Computed values

1. PtTa (R-3m, no. 166): EAM (force field) relative total energy (P4/mmm phase taken as zero) -14.49 meV/atom
2. CaCsCO3F (P-6m2, no. 187): r²SCANh calculated Eg^dir 5.820 eV
3. ScAcTeO6 (P312, no. 149), -2% uniaxial strain along [0001]: r2SCAN volume per atom 14.6 A^3/atom
4. AlGaAsSb (R3m, no. 160): PET-OMat-S (machine-learned potential) (remark: without LO-TO splitting) maximum zone-center phonon frequency (no LO-TO splitting) 353 cm⁻¹
5. In2Al2PAs3 (R3m): r²SCAN+D3(BJ) formation energy -0.47 eV/atom
6. CuBaP (P63/mmc, no. 194): HSEsol volume per atom 22.7 A^3/atom
7. AuLa2Ba (P4mm, no. 99): PBEsol electronic density of states near the Fermi level (within about 0.2 eV) 1.258 states/eV per atom, avg. Fermi velocity vF 2.743 10⁵ m/s, Voigt–Reuss–Hill shear modulus 15.38 GPa, Young's modulus (Voigt–Reuss–Hill average) 38.87 GPa, C11 54.32 GPa, C12 15.19 GPa
8. PtSrGe3 (Fmm2, no. 42): SG4 volume per atom 20.1 A^3/atom
9. CsRbCaH4 (I4mm), +3% shear strain between [100] and [001]: r2SCAN (remark: without LO-TO splitting) maximum zone-center phonon frequency (no LO-TO splitting) 1095 cm⁻¹
10. YKSeTe (R3m, no. 160): rev-vdW-DF2 formation energy -1.62 eV/atom
11. Hf2ZrRu3Fe3Si3 (Imm2): r2SCAN calculated E_gap 0.59 eV
12. IrTaGe (F-43m, no. 216): HSE06 calculated E_gap 1.65 eV [experiment: band gap = 1.64 eV (cubic half-Heusler (LiAlSi-type), ceramic, 300 K, UV-vis diffuse reflectance)]